DFT results

[DFT (PBEsol)] CaH12O6Br2 [P321], [0001] axis strained uniaxially by +0.5%: static εr = 7.8
[r2SCAN meta-GGA] zinc-blende AgI: static εr = 6.6 [experiment: static permittivity 10 (sphalerite)]
[DFT (PBEsol)] rutile GeO2, [001] axis strained uniaxially by -3.6%: static εr = 14.4 [experiment: unstrained GeO2 (P42/mnm): static permittivity 14.5 (single crystal, in the basal plane, infrared reflectance)]
[DFT (PBEsol)] 4H-SiC, [0001] axis strained uniaxially by -2%: static εr = 10.5 [experiment: unstrained SiC (4H, P63mc): static permittivity 9.66 (300 K)]
[PBE+D3(BJ)] Sn3MgO4 [Amm2]: static εr = 15.1
[r2SCAN meta-GGA] LiHS [Ama2]: static εr = 4.9
[r2SCAN meta-GGA] calcite-type ZnCO3, (0001) in-plane biaxial strain of +1.6%: static εr = 10.4 [experiment: unstrained ZnCO3 (R-3c): static permittivity 9.58 (powder, coaxial line at 900 MHz)]
[DFT (PBEsol)] rorisite (CaFCl), at a pressure of 10 GPa: static εr = 7.6